zinc-blende cadmium selenide, -2.4% [111] uniaxial strain / PET-OMat-S (machine-learned potential) / cell volume per atom 30 A^3/atom [experiment: unstrained CdSe (P63mc): volume 28.05 Å³/atom (diffraction)]
In3Al2P3As2 (Imm2) / MACE-MPA-0 (machine-learned potential) / cell volume per atom 25 A^3/atom
AgGaTe2O8 (C2/m) / MACE-MPA-0 (machine-learned potential) / cell volume per atom 16 A^3/atom
LaCoIn5 (P4/mmm) / MS1 / cell volume per atom 23 A^3/atom
Au4AgIn (C2/m), -0.8% uniaxial strain along [001] / PET-OMAD-S (machine-learned potential) / cell volume per atom 17 A^3/atom
Ca2RuIrGaSi (Pmm2) / DFT (r2SCAN) / cell volume per atom 21 A^3/atom
ordered Sn0.5Ge0.5 (R-3m) / DFT (PBEsol) / cell volume per atom 29 A^3/atom
rock-salt HgSe (Fm-3m) / DFT (r2SCAN) / cell volume per atom 24 A^3/atom [experiment: HgSe (F-43m): volume 28.15 Å³/atom (diffraction)]
Ru2Ni (P-3m1), +0.8% biaxial strain in the (0001) plane / MS2 / cell volume per atom 13 A^3/atom
NaBiSn2O6 (R3) / SevenNet-0 (machine-learned potential) / cell volume per atom 13 A^3/atom
lead(IV) sulfide (PbS2) (P42/mnm) / r²SCAN+SOC / cell volume per atom 27 A^3/atom
Zr6BSi2 (P-62m) / DFT (r2SCAN) / cell volume per atom 19 A^3/atom